Computed values

Crystal & Space group & expt. & Functional & Result \\
\hline
SrCu(SeO$_{4}$)$_{2}$ & P$\bar{1}$, no. 2 & - & r²SCAN+U & absolute value of eQV_zz/h at the copper nucleus 123 MHz; highest-frequency Cu NQR line 61.4 MHz; selenium electric field gradient (V$_{zz}$) 2.38 ×10²¹ V/m²; EFG asymmetry parameter η at the Se site 0.89 \\
Ba$_{2}$Pd$_{6}$CuSi & C2/m, no. 12 & - & r2SCAN meta-GGA & real part of the relative permittivity at 633 nm 1.7; imaginary dielectric function ε$_{2}$(633 nm) 20 \\
BaZn$_{2}$(BO$_{3}$)$_{2}$ & P$\bar{1}$, no. 2 & - & r2SCAN meta-GGA & 2p-projected electron count per O site in the occupied bands 5.2; occupied O 2p band center relative to the valence band maximum -2.87 eV \\
WMo$_{5}$Rh$_{6}$ & Cmmm, no. 65 & - & r2SCAN meta-GGA & plasma energy ħω_p 6.88 eV; r.m.s. Fermi speed 7.32 ×10⁵ m/s; figure of merit ρ$_{0λ}$ 8.03 ×10⁻¹⁶ Ω m²; smallest principal plasma frequency 6.71 eV; maximum plasma energy ħω_p 7.18 eV; ρλ along the most favorable axis 7.46 ×10⁻¹⁶ Ω m² \\
RbGdW$_{2}$O$_{8}$ & C2/c, no. 15 & - & r2SCAN meta-GGA & density of states effective mass for electrons 6.3 m_e; N$_{C}$ (300 K) 4e+20 cm^-3; ΔE to next CB (same spin) 0.10 eV; effective mass of holes 6.0 m_e; m$_{h}$* (DOS) 11 m_e; 300 K effective density of valence-band states N$_{V}$ 8.9e+20 cm^-3 \\
YGa3 & R-3m & - & r2SCAN meta-GGA & absorption cross section per particle volume (C$_{abs}$/V) for a small sphere immersed in water, 400 to 700 nm 11 μm²/μm³; absorption cross section per particle volume (C$_{abs}$/V) for a small sphere immersed in water, 700 to 1350 nm 2.9 μm²/μm³ \\
ordered RbNaTe$_{0.5}$Se$_{0.5}$ & P4mm, no. 99 & - & r²SCAN+rVV10 & m$_{e}$* (∥ ab) 0.27 m_e; effective electron mass in the c direction 0.25 m_e \\
RbKCl6 & P2/m & - & r²SCAN with spin–orbit coupling & VB spin splitting 0.00 meV; VB spin-splitting coefficient α 0.00 eV Å; energy separation of the spin-split conduction bands 0.00 meV; CB spin-splitting coefficient α 0.00 eV Å \\
SiO$_{2}$ & P1, no. 1 & SiO2 (P42/mnm): optical gap 8.75 eV (single crystal, 290 K, optical absorption threshold); SiO2 (amorphous): band gap 8.8 eV (photoconductivity threshold taken as the gap) & HSE06 hybrid DFT & calculated minimum direct energy gap 7.54 eV; calculated electronic band gap E$_{g}$ with SOC included 7.54 eV \\
MgRh$_{2}$PdC & P4/mmm, no. 123 & - & r2SCAN meta-GGA & plasma energy ħω_p 2.27 eV; r.m.s. Fermi speed 4.13 ×10⁵ m/s; figure of merit ρ$_{0λ}$ 46.7 ×10⁻¹⁶ Ω m²; smallest principal plasma frequency 2.10 eV; maximum plasma energy ħω_p 2.57 eV; ρλ along the most favorable axis 45.6 ×10⁻¹⁶ Ω m² \\
Ca$_{2}$IrO$_{4}$ & Pbca, no. 61 & - & r2SCAN meta-GGA & dE_g/dP -13.7 meV/GPa; calculated volume deformation potential of the band gap a$_{V}$ 1.88 eV; calculated derivative of the smallest direct gap with respect to ln V 1.58 eV; logarithmic volume derivative of the magnetic moment 1.47; bulk modulus of elasticity 137 GPa \\
Y$_{2}$Fe$_{3}$Al & R$\bar{3}$m, no. 166 & - & r2SCAN meta-GGA & modulus of elasticity in shear 55.9 GPa; Young's modulus (Y) 137 GPa; Poisson's ratio ν 0.23; density 5.89 g/cm3; bulk modulus of elasticity 84.2 GPa; universal anisotropy 0.10 \\
Ca2Pd3Si5 & Ibam & - & r2SCAN meta-GGA & calcium electric field gradient (V$_{zz}$) 1.01 ×10²¹ V/m²; EFG asymmetry parameter η at the Ca site 0.10; absolute value of eQV_zz/h at the calcium nucleus 0.999 MHz; highest-frequency Ca NQR line 0.214 MHz \\
ZrAlSi & Cmcm & - & r2SCAN meta-GGA & reflectivity at 450 nm 53 %; reflectivity at 550 nm 54 %; reflectivity at 633 nm 54 %; reflectivity at 650 nm 53 % \\
Sb$_{3}$As & R$\bar{3}$m, no. 166 & - & r²SCAN+rVV10 & arsenic electric field gradient (V$_{zz}$) -1.85 ×10²¹ V/m²; EFG asymmetry parameter η at the As site 0.00; absolute value of eQV_zz/h at the arsenic nucleus 13.9 MHz; highest-frequency As NQR line 6.96 MHz \\
C$_{6}$H$_{20}$FeN$_{14}$O$_{8}$ & P$\bar{1}$, no. 2 & - & r²SCAN+rVV10 & ΔE to VB top of opposite spin 1.48 eV \\
BaCu$_{2}$Sn$_{2}$ & P4/nmm, no. 129 & - & r2SCAN meta-GGA & bare conduction-electron plasma energy E$_{p}$ 5.07 eV; unscreened plasma energy (minimum over polarisation directions) 3.69 eV; lowest plasmon energy ħω_pl 11.86 eV; Q$_{LSP}$ (−ε′/ε″) at 633 nm 0.56; α$_{s}$ (opaque sample) 41 %; visible transmittance T$_{vis}$ at a film thickness of 10 nm 46 % \\
SrSnSb2 & I4/mcm & - & r²SCAN+rVV10 & CIELAB lightness 76; CIELAB a* (+ red, − green) -2; CIELAB b* 2; metric chroma C*$_{ab}$ 3 \\
Ti$_{4}$Rh$_{5}$Cu & P4/mmm, no. 123 & - & r2SCAN meta-GGA & ε$_{2}$ at 3 eV excluding the intraband (Drude) term 24; ε$_{2}$ at 5 eV excluding the intraband (Drude) term 12 \\
Pt$_{5}$CdGe & P4/mmm, no. 123 & - & r2SCAN meta-GGA & average partial charge on platinum by Bader partitioning -0.32 e; average partial charge on cadmium by Bader partitioning 0.79 e; average partial charge on germanium by Bader partitioning 0.84 e \\
Sr$_{2}$PtCu$_{3}$Sn$_{4}$ & P$\bar{4}$m2, no. 115 & - & r2SCAN meta-GGA & volume per atom 22.4 Å^3/atom \\
CoPdSe4 & P2/m & - & r²SCAN+rVV10 & enthalpy of formation -0.33 eV/atom \\
PdAu$_{2}$Al$_{6}$ & Immm, no. 71 & - & r2SCAN meta-GGA & absorption cross section per particle volume (C$_{abs}$/V) for a small sphere immersed in water, 400 to 700 nm 30 μm²/μm³; absorption cross section per particle volume (C$_{abs}$/V) for a small sphere immersed in water, 700 to 1350 nm 1.2 μm²/μm³ \\
ZrIr$_{4}$Zn$_{2}$Ge & P4/mmm, no. 123 & - & r2SCAN meta-GGA & absorption cross section per particle volume (C$_{abs}$/V) for a small sphere immersed in water, 400 to 700 nm 11 μm²/μm³; absorption cross section per particle volume (C$_{abs}$/V) for a small sphere immersed in water, 700 to 1350 nm 4.9 μm²/μm³ \\